Computed values

HISS predicts that MgCd4Se5 (R3m) (+2.4% biaxial strain in the (0001) plane, other dimensions held) has a calculated minimum direct band gap of 2.030 eV, a ΔE vs. the undeformed cell of 11.99 meV atom⁻¹ and a mean in-plane stress σ_∥ (positive = tensile) of 2.716 GPa.
DFT (LDA) gives LaSc2O4I (P4/mmm) (remark: doubtful: the cell isn't fully relaxed) a calculated minimum direct band gap of 1.728 eV.
PBE0-1/3 predicts that AlKS3 (Cmc21) (on the lattice of KTlS3) has a calculated minimum direct band gap of 2.744 eV.
AK13 gives GeO4Ti (Cmmm) (on the lattice of GeSiO4) a calculated minimum direct band gap of 2.161 eV.
DFT-HSE06 predicts that strontium sulfide (R3m) has a calculated minimum direct band gap of 4.064 eV. In the lab, SrS (phase not stated) shows a smallest direct gap of 4.83 eV (2 K, at X).
SCAN0 predicts that half-Heusler AsCoZr (-2.4% biaxial strain in the (001) plane) has a calculated minimum direct band gap of 3.762 eV, a ΔE vs. the undeformed cell of 22.95 meV atom⁻¹ and a mean in-plane stress σ_∥ (positive = tensile) of -9.771 GPa.
DD-RSH-CAM predicts that Al2GaAs3 (R3) (on the lattice of Al2GaP3) has a calculated minimum direct band gap of 2.465 eV.
DFT-HSE06 predicts that MgS3Se3Zn5 (P3m1) has a calculated minimum direct band gap of 2.620 eV.
DD-r2SCANH gives CaPb2SnTe4 (P2/m) (+2.4% uniaxial strain along [001]) a calculated minimum direct band gap of 0.909 eV.
DFT-HSE06 predicts that Ba2SSe (R-3m) (-2.4% uniaxial strain along [0001], other dimensions held) has a calculated minimum direct band gap of 3.106 eV, a ΔE vs. the undeformed cell of 4.325 meV atom⁻¹ and a σ (uniaxial, tension positive) of -1.593 GPa.
GW (G₀W₀@HSE06) predicts that indium oxide (R-3) (+1.5% shear strain between [11-20] and [1-100]) has a calculated minimum direct band gap of 3.037 eV. Experimentally, unstrained In2O3 (cubic bixbyite, Ia-3) has a band gap of 2.7 eV (single crystal, photoemission).
DFT-HSE06 predicts that ordered Mg0.75Zn0.25O (C2/m) (at 4.5 GPa) has a calculated minimum direct band gap of 5.846 eV.
HSE06+D3(BJ) predicts that bromine pentafluoride (Cmc21) (at 4.5 GPa) has a calculated minimum direct band gap of 5.537 eV.
evGW@r2SCAN gives gallium(II) sulfide (R-3m) (-1% uniaxial strain along [0001]) a calculated minimum direct band gap of 3.200 eV. In experiments on GaS (3-layer polytype, R-3m), the band gap is 2.55 eV (film, room-temperature photoluminescence).
HISS+SOC predicts that Au2CaSnSe2Te2 (C2) (remark: doubtful: the cells may differ in a second way, such as a distortion that only some of them made, so their differences needn't come from the stated change) has a calculated minimum direct band gap of 2.335 eV.
DFT-HSE06 predicts that Bi3GaSe3Te3 (Pm) has a calculated minimum direct band gap of 1.015 eV.
WC predicts that NaS2Sc (R3m) (on the lattice of NaAlS2) has a calculated minimum direct band gap of 2.071 eV.
HISS+SOC gives dolomite-type C2MgO6Sr a calculated minimum direct band gap of 8.305 eV.
DFT (LDA) gives HgILiSe (R3m) (remark: doubtful: the gap is so narrow that the bands may be crossed or inverted) a calculated minimum direct band gap of 0.131 eV.
DFT-PBEsol predicts that ordered Hg0.25Cd0.75Te (I-42m) has a calculated minimum direct band gap of 0.263 eV. Experimentally, Hg0.25Cd0.75Te (alloy, F-43m) has an optical gap of 1.15 eV (film, electrodeposited as x = 0.72, annealed at 300 C with Hg loss, optical absorption).
DFT-HSE06 predicts that ordered Cd0.25Zn0.75S (Amm2) (-0.8% biaxial strain in the (001) plane) has a calculated minimum direct band gap of 2.829 eV. In the lab, Cd0.25Zn0.75S (alloy, P63mc) shows a band gap of 3.2 eV (film, optical absorption).
DSH gives ordered NaIn0.5Ga0.5H2 (Amm2) a calculated minimum direct band gap of 1.940 eV.
DFT (LDA) predicts that Al3BSb4 (P-4m2) has a calculated minimum direct band gap of 0.197 eV.
LC-ωPBE gives AlLu2O6Y (R-3) a calculated minimum direct band gap of 11.14 eV.
LAK gives FrLuS2 (P63/mmc) a calculated minimum direct band gap of 2.867 eV.
HISS predicts that AlAuS4Sn (I-4) (on the lattice of AgAlSnS4) has a calculated minimum direct band gap of 2.745 eV.
DFT-HSE06 predicts that As3Ba3In2P (C2) (at 2 GPa) has a calculated minimum direct band gap of 1.553 eV.
WC gives Ba2MgSe3 (Immm) a calculated minimum direct band gap of 1.933 eV.
DFT-HSE06 gives InAlP2 (I-42d) a calculated minimum direct band gap of 2.350 eV. In experiments on Al0.5In0.5P (alloy, F-43m), the smallest direct gap is 2.61 eV (film, 6e+17 carriers per cm³, p-type cladding layer in laser structure, photoreflectance).
DFT-HSE06 predicts that ordered Na0.5Li0.5O (P-6m2) has a calculated minimum direct band gap of 4.445 eV.
WC gives AuClI2Rb4 (P2/m) (on the lattice of Cs4AuI2Cl) a calculated minimum direct band gap of 3.428 eV.
DD-PBE0 predicts that LiZrIrPb (F-43m) (on the lattice of LiZrIrSn) has a calculated minimum direct band gap of 2.230 eV.